formula; symmetry; case; lab value; theory; remark; result
Be₂PbSn₂Te₅; I4mm, tetragonal; -; -; PET-OMat-S (machine-learned potential); -; V/N 29.0 Å³ per atom
CMnY; P4₂/mmc, tetragonal; -; -; PET-OMat-S (machine-learned potential); "not the ground state; without LO-TO splitting"; top zone-centre optical mode 656 1/cm
Bi₂S₃Sb₂; R3̄m, rhombohedral; -; -; vdW-DF-C09; -; V/N 27.0 Å³ per atom
PbSe₂Sn₂Te; P3m1, trigonal; -; -; B1WC; doubtful: the cell may not be fully relaxed; computed smallest direct gap 0.387 eV
AlInSb₂; Cm, monoclinic; keeping the GaAlSb₂ lattice; -; PBEsol; -; computed E_g 0.00 eV
Au₂HPSe₄; P1, triclinic; -; -; LC-ωPBE; -; computed E_g 7.17 eV
Hf₂S₁₀SnTi₂; C2/m, monoclinic; +2.4% biaxial strain parallel to (100); -; r2SCAN+D3(BJ); -; electron effective mass 0.80 m₀
Au₄Ga₃Zr₂; C2/m, monoclinic; -; -; r²SCAN; -; "crystal density 11.92 g/cm^3; average nearest-neighbor distance 2.660 Å; lattice parameter a 7.512 Å; b 4.338 Å; c-axis length 10.39 Å; lattice angle β of the conventional cell 104.0 degrees"
BaF₆Mo; R3̄, rhombohedral; -; -; EV93; doubtful: the average over energy may be far from the value at the Fermi level itself, and can even change the other way; DOS near E_F (about ±0.2 eV) 0.991 states/eV per atom
AlC₃Hf₅Ta; P3m1, trigonal; -; -; PBEsol; -; V/N 15.9 Å³ per atom
anti-rutile dititanium nitride; -; strained +3% in shear between [110] and [001]; -; PET-OMat-S (machine-learned potential); -; "strain energy E_s 4.656 meV atom⁻¹; shearing stress (τ) 3.992 GPa"
SnF4; C2/c; at 3 GPa; -; rVV10; doubtful; direction-averaged hole mass m_h (harmonic mean) 2.573 m₀
AuIr₃; I4/mmm, tetragonal; -; -; LDA; doubtful: it includes the strain energy of another functional's geometry; formation energy per atom 0.36 eV per atom
Be₄FeGe; F4̄3m, cubic; -; -; optPBE-vdW; -; "G_VRH 61.80 GPa; VRH-averaged elastic modulus E 161.1 GPa; elastic constant C11 303.1 GPa; elastic constant C12 53.66 GPa; elastic constant C44 37.01 GPa; Poisson's ratio (Voigt–Reuss–Hill average) 0.304"
TiIrCuAl5; P3m1; -; -; r²SCAN; -; V/N 15.3 Å³ per atom
Ni4Cu3; I4/mmm; -0.75% biaxial strain in the (001) plane; -; PBEsol; -; net spin moment 0.25 Bohr magnetons per atom
Br₁₂OsTe₂; C2/m, monoclinic; -; -; r2SCAN+rVV10; -; V/N 32.5 Å³ per atom
BaAg2IrF8; P2/m; +1.5% biaxial strain in the (100) plane; -; SevenNet-0 (machine-learned potential); -; V/N 17.3 Å³ per atom
Sn2GeSiN4; I-42m; -; -; PET-OMat-S (machine-learned potential); -; formation energy per atom 0.08 eV per atom
CaPdSn₂; Cmcm, orthorhombic; -; -; HSEsol; -; computed E_g 0.00 eV
S₂Se₂Te₂W₃; P3m1, trigonal; 8% unlike-species pairs, P3m1 ordering; -; PET-OMAD-S+D3(BJ) (machine-learned potential); -; V/N 19.8 Å³ per atom
Al₄Co₃Fe; P4/mmm, tetragonal; -; -; PBEsol+SOC; -; "DOS near E_F (about ±0.2 eV) 0.520 states/eV per atom; maximum local spin moment 0.337 Bohr magnetons; largest magnitude of the atomic orbital moment μ_L 0.016 Bohr magnetons"
CoRu₂Si; F4̄3m, cubic; -; -; r²SCAN; -; "crystal density 9.305 g/cm^3; average nearest-neighbor distance 2.559 Å; lattice parameter a 5.910 Å; Ru-site bond length averaged over the 8 nearest neighbours 2.559 Å"
Ag₃Al₂Co₂; C2/m, monoclinic; -0.8% biaxial strain parallel to (001); -; r²SCAN; -; "maximum first-shell Ag–neighbour separation r_max 3.057 Å; ε_⊥ (normal to the (001) plane) 1.347 %"
hexagonal strontium nickelate; -; -3% [11̄00] uniaxial strain; -; PBEsol; doubtful; electron effective mass 1.19 m₀
γ-TeO2; P212121; +2.25% shear strain between [010] and [100]; unstrained TeO2 (amorphous): optical gap = 3.37 eV; DD-r2SCANH; -; computed E_g 5.05 eV
GaHfNbTi; P4mm, tetragonal; -; -; r2SCAN+SOC; -; "DOS near E_F (about ±0.2 eV) 0.956 states/eV per atom; Fermi-surface average of v_F 3.606 10⁵ m/s"
ZrW2MoSi4; C2/m; -; -; PBEsol; -; V/N 15.4 Å³ per atom
BrCa₂CrO₃; P4/nmm, tetragonal; -; -; r2SCAN+rVV10; not the ground state; "direction-averaged hole mass m_h (harmonic mean) 2.969 m₀; maximum local spin moment 2.413 Bohr magnetons; M_orb for the most magnetic atomic species -0.021 Bohr magnetons"
C₈H₆N₂S₆; P2₁/c, monoclinic; pressurized to 1 GPa; C8H6N2S6 (P21/c) at ambient pressure: volume = 13.60 Å³/atom (150 K, diffraction); rVV10; -; V/N 12.6 Å³ per atom
Br₆CrRu; C2/m, monoclinic; -; -; rev-vdW-DF2; -; "DOS near E_F (about ±0.2 eV) 0.651 states/eV per atom; near-E_F spin polarization -42.06 %; maximum local spin moment 3.084 Bohr magnetons"
CoIn₂Sn; F4̄3m, cubic; -; -; BEEF-vdW; -; V/N 21.9 Å³ per atom